[HSE06 hybrid DFT] CsTaB2O6 (Pmn2_1): calculated least direct gap = 5.29 eV
[r2SCAN meta-GGA] CsIO4 (caesium periodate) (Pnma): volume = 21.2 Å³ per atom [lab value: volume = 21.20 Å³/atom (diffraction)]
[HSE06 hybrid DFT] BaSrTc2O6 (P4/mmm): volume = 12.6 Å³ per atom
[r2SCAN meta-GGA] LaRh4Ge (P-6m2): net magnetic moment = 0.00 μB per atom
[r²SCAN+rVV10] RbCN (Imm2): formation energy = -0.37 eV per atom [lab value: RbCN (Fm-3m): formation enthalpy = -117 kJ/mol (298.15 K)]
[HSE06 hybrid DFT] NaBiSI2 (Cmcm): calculated band gap = 1.63 eV
[DFT (PBEsol)] U3NbSb5 (P6_3/mcm): largest atomic moment = 2.01 μB, magnetisation = 0.37 T, size of the spin polarisation at Fermi level = 69 %, lead of parallel spins over the best other order = 13 meV per magnetic atom
[r2SCAN meta-GGA] WCo3B2 (R-3m): net magnetic moment = 0.00 μB per atom
[DFT (PBE)] EuVN2 (R-3m): largest atomic moment = 6.27 μB, magnetisation = 1.49 T, size of the spin polarisation at Fermi level = 20 %
[DFT (PBE)] RbNiBr3 (rubidium nickel tribromide) (P6_3/mmc): net magnetic moment = 0.00 μB per atom
[HSE06 hybrid DFT] ZnBe4Se5 (I-4): calculated least direct gap = 4.09 eV
[DFT (PBE)] ZrF3 (zirconium trifluoride) (Pm-3m): volume = 19.1 Å³ per atom
[DFT (PBE)] NdTl (I4_1/amd): density = 9.66 g/cm³, energy above competing phases = 74 meV/atom, states at Fermi level = 1.17 per eV per atom
[r2SCAN meta-GGA] CsKS (P4/nmm): calculated band gap = 2.86 eV
[DFT (PBE)] NaHgOBr (Pmma): formation energy = -0.97 eV per atom
[r2SCAN meta-GGA] K2HfI6 (P-3m1): net magnetic moment = 0.00 μB per atom